Simulation summary

| Compound | Space group | Case | Method | Remark | Result | lab value |
|---|---|---|---|---|---|---|
| tetragonal Al8NP7 | P-4m2 | - | GFN1-xTB (tight binding) | - | shear modulus (VRH average) 37.32 GPa; polycrystalline Young's modulus (Hill) 95.28 GPa; elastic stiffness constant C11 128.3 GPa; elastic stiffness constant C12 32.90 GPa; elastic stiffness constant C13 54.12 GPa; elastic stiffness constant C33 101.1 GPa | - |
| hcp Ir | P63/mmc | +3.6% biaxial strain in the (11-20) plane | PBEsol+SOC | - | lowest optical phonon frequency at Γ (imaginary shown as negative) 98.36 1/cm | - |
| trigonal MgCo3Mn6O16 | P3m1 | - | DFT-r2SCAN | not the ground state | B_0 173 GPa | - |
| monoclinic Gd3KNa2S6 | C2/m | - | DFT-r2SCAN | - | net spin moment 1.75 μB per atom | - |
| rhombohedral Co3NiSi4 | R3 | - | DFT-PBEsol | - | formation energy per atom -0.69 eV/atom | - |
| Ba4Cd2Bi3As | Cm | - | r2SCAN+SOC | - | average volume per atom 38.5 A^3/atom | - |
| trigonal Sr3Au2Mg2P4 | P-3m1 | on the lattice of Sr3Ag2Mg2P4 | DFT-r2SCAN | - | theoretical band gap 0.00 eV | - |
| rhombohedral CsRb2CeCl6 | R3 | - | DFT-PBEsol | - | shear modulus (VRH average) 4.30 GPa; polycrystalline Young's modulus (Hill) 11.69 GPa; elastic stiffness constant C11 22.61 GPa; elastic stiffness constant C12 14.77 GPa; elastic stiffness constant C13 10.52 GPa; elastic stiffness constant C33 14.11 GPa | - |
| monoclinic Fe2As2O7 | C2/m | - | DFT-r2SCAN | doubtful: it relaxed to a cell whose proportions differ from the given one's by over 8% | net spin moment 0.73 μB per atom | - |
| rhombohedral Zr3N2 | R3m | - | DFT-PBEsol | - | lowest optical phonon frequency at Γ (imaginary shown as negative) 84.87 1/cm | - |
| Ni3C | R-3c | -1.2% biaxial strain in the (0001) plane | DFT-PBEsol | without LO-TO splitting | top zone-centre optical mode 716 1/cm | - |
| tetragonal Zr2TaAuN | P4/mmm | - | DFT-PBEsol | - | average volume per atom 16.4 A^3/atom | - |
| tetragonal Mg2PbSiAs4 | I-4 | - | DFT-r2SCAN | - | lowest optical phonon frequency at Γ (imaginary shown as negative) 63.85 1/cm | - |
| TiZnAl | P-6m2 | - | DFT-HSE06 | - | formation energy per atom -0.32 eV/atom | - |
| tetragonal ordered PbS0.4Se0.6 | I4/mmm | - | WC | doubtful: the gap is so narrow that the bands may be inverted | hole eff. mass (directional harmonic avg.) 0.114 m₀ | - |
| tetragonal CuBS2 | I-42d | +1% biaxial strain in the (110) plane | HSE03 | - | theoretical band gap 2.62 eV | CuBS2 (I-42d): optical gap 3.61 eV (at an unstated temperature, by diffuse reflectance, on a powder) |